Calculated properties

According to r2SCAN, from the optical spectrum, SrPt₆As₂ (Pa3̄, No. 205) has an intraband plasma energy ħω_p of 1.85 eV.
At the r2SCAN+D4 level, Y2GeBr2 (R-3m) shows a magnetic moment per atom of 0.0 μ_B/atom.
At the r²SCAN level, Y₂MgS₃ (P3̄m1, No. 164) shows a mass per unit volume of 4.10 g/cm³, a ΔE vs. competing phases of 40 meV per atom, an E_coh of 5.17 eV per atom and a D(EF) of 0.29 per eV per atom.
According to HSE, Ba₄HfO₆ (R3̄c, No. 167) (temperature: 300) has a κL along the highest-κL direction (BTE, HSE06, 300 K) of 2.57 W m-1 K-1, an orientation-averaged phonon thermal conductivity at 300 K excluding phonon-isotope scattering (BTE with the HSE06 hybrid functional) of 1.98 W m-1 K-1, a four-phonon scattering fraction for heat-carrying phonons at 300 K (BTE, HSE06) of 11.0 %, a thermal-conductivity-weighted median phonon mean free path at 300 K from HSE06 BTE calculations of 9.0 nm, a 300 K lattice thermal conductivity (LTC) along a from the Peierls–Boltzmann equation using HSE06 of 1.67 W m-1 K-1 and a lattice thermal conductivity along the b axis at 300 K from the Boltzmann transport equation with HSE06 of 1.67 W m-1 K-1.
At the r²SCAN level, AgIn₃As₂Te₂ (P4̄m2, No. 115) shows a mass per unit volume of 5.71 g/cm³, a ΔE vs. competing phases of 11 meV per atom, an E_coh of 2.91 eV per atom and a D(EF) of 0.00 per eV per atom.
According to QSGW with the vertex, zinc-blende CdTe (F-43m) has a fundamental gap from vertex-corrected quasiparticle self-consistent GW of 1.85 eV and a minimum direct band gap from QSGW with vertex corrections of 1.85 eV. In the lab, CdTe (F-43m) shows a band gap of 1.5 eV (zinc blende) and a band gap of 1.47 eV (zinc blende, 298 K).
At the r²SCAN level, Ag2Cr2O7 (P-1) shows a rigidity modulus of 14 GPa and a Young modulus of 39 GPa.
At the r2SCAN+rVV10 level, Mg₃CdSe₄ (P4̄3m, No. 215) shows a magnetic moment per atom of 0.0 μ_B/atom.
At the r²SCAN level, orthorhombic BaSi₂ (Pnma, No. 62) shows a bulk modulus B0 of 34 GPa. Experimentally, it has a bulk modulus of 27.9 GPa.
At the r²SCAN level, the (001) face of CsAg₃Te₃ (C2/m, No. 12) shows an E_surf of 0.2 J/m2.
According to r²SCAN, NaGdTiO₄ (Pbcm, No. 57) has a ΔHf of -3.2 eV per atom.
At the r²SCAN level, BaGdCo2O5 (P4/mmm) shows a ΔHf of -2.3 eV per atom.
At the r²SCAN level, MnSc2S4 (Fd-3m) shows a rigidity modulus of 30 GPa and a Young modulus of 79 GPa.
According to r²SCAN, CrB-type TaB has a minimum plasma frequency over all directions of 4.40 eV, a ħω_p (largest principal component) of 5.48 eV, an ωp (E ∥ a) of 4.40 eV, a plasma energy along the b direction of 5.41 eV, an ωp,c of 5.48 eV and a root-mean-square Fermi speed ⟨v_F²⟩^(1/2) of 7.52 10⁵ m/s.
According to r²SCAN, the (202̄1) face of Sc₃Pd₂In₃ (P6̄2m, No. 189) has an E_surf of 1.2 J/m2.
According to AMSET without the carriers' screening of phonons (r2SCAN's bands fitted to HSE06's, with spin-orbit coupling), SiTe2 (C2/c) (temperature: 600, bands: hse06, carriers: electrons, doping: 19) has a 1/τ_POP (electrons, pure crystal, 600 K) of 57.7 per ps and an AMSET thermopower at n = 10¹⁹ cm⁻³ and T = 600 K of -297 μV/K.
At the HSE level, Sr₆BiAl(BO₃)₆ (R3̄, No. 148) shows a calculated Eg of 5.6 eV.
According to r²SCAN, Ti₃VMo (P2₁/m, No. 11) has a rigidity modulus of 52 GPa and a Young modulus of 138 GPa.
At the PBEsol, for the best-conducting or the mean polarisation level, fluorite-type NiSi₂ (wavelength: 555, thickness: 10) (remark: above a zero of ε1 at 1.42 eV that is too damped to count) shows a lowest plasmon excitation energy (polarization-averaged or polarized along the best-conducting direction) of 19.29 eV.
At the r2SCAN+rVV10 level, HgZn₂S₃ (Fdd2, No. 43) shows a rigidity modulus of 26 GPa and a Young modulus of 70 GPa.
At the r²SCAN level, the (130) face of Zr₃PbN (Cmcm, No. 63) shows an E_surf of 1.3 J/m2.
At the r²SCAN level, C14 NbCr₂ shows a magnetic moment per atom of 0.0 μ_B/atom.
According to GW (G0W0 from r2SCAN), AuScS₂ (R3̄m, No. 166) (start: r²SCAN) has a calculated Eg of 2.6 eV.
At the r2SCAN+DMFT at 600 K with a fixed double counting level, WMnB2 (Amm2) shows a relative change in resistivity for a tenfold reduction in the assumed scattering rate of 25 %, a DMFT power factor in the paramagnetic state at 600 K of 0.0 μW/(cm K²) and a paramagnetic-state electron thermal conductivity at 600 K from dynamical mean-field theory of 18.3 W m-1 K-1.